{"compound": "AgZn2InSe4", "space_group": "Pmn2_1", "method": "r²SCAN", "V/N [A^3/atom]": 25.3}
{"compound": "ZrCl2 (zirconium(II) chloride)", "space_group": "P6_3/mmc", "method": "HSE06+D3", "V/N [A^3/atom]": 20.4, "measured": "ZrCl2 (R3m): volume = 21.33 Å³/atom (diffraction)"}
{"compound": "Mg4Rh7As6", "space_group": "Im-3m", "method": "r²SCAN", "V/N [A^3/atom]": 15.5, "measured": "volume = 15.43 Å³/atom (diffraction)"}
{"compound": "Cr2MoCN2", "space_group": "P6_3/mmc", "method": "r²SCAN", "V/N [A^3/atom]": 9.5}
{"compound": "PtCd", "space_group": "P4/mmm", "method": "r²SCAN", "V/N [A^3/atom]": 17.0}
{"compound": "Sc2Be4C5", "space_group": "C2/m", "method": "r²SCAN", "V/N [A^3/atom]": 9.2}
{"compound": "melilite-type Na2LiBe2F7", "method": "r²SCAN", "V/N [A^3/atom]": 11.3, "measured": "volume = 11.63 Å³/atom (diffraction)"}
{"compound": "scheelite-type sodium bismuth double tungstate", "space_group": "I-4", "method": "r²SCAN", "V/N [A^3/atom]": 13.2}